Computed values

* Sr-Fe-Sn compound SrFe$_2$Sn$_2$ (Pmmn, #59): r2SCAN meta-GGA volume 23.1 Å³ per atom
* Fe-Ni-Pt compound FeNi$_5$Pt$_6$ (Immm, #71): r2SCAN meta-GGA volume 13.2 Å³ per atom
* calcium yttrium telluride (Ca$_2$Y$_3$Te$_6$) (C2/m, #12): r²SCAN+rVV10 volume 32.5 Å³ per atom
* r-BS (R-3m): r²SCAN+rVV10 volume 13.7 Å³ per atom
* C$_8$H$_5$ClN$_4$ (P-1, #2): r²SCAN+rVV10 volume 10.8 Å³ per atom [expt.: volume 11.48 Å³/atom (187 K, diffraction)]
* lanthanum palladium platinum boride (La$_3$Pd$_9$PtB$_2$) (P-3m1, #164): r2SCAN meta-GGA volume 18.2 Å³ per atom
* nickel aluminum antimonide (Ni$_6$AlSb) (P4/mmm, #123): r2SCAN meta-GGA volume 11.7 Å³ per atom
* ordered In$_{0.2}$Ga$_{0.8}$ (Fmmm, #69): r2SCAN meta-GGA volume 19.7 Å³ per atom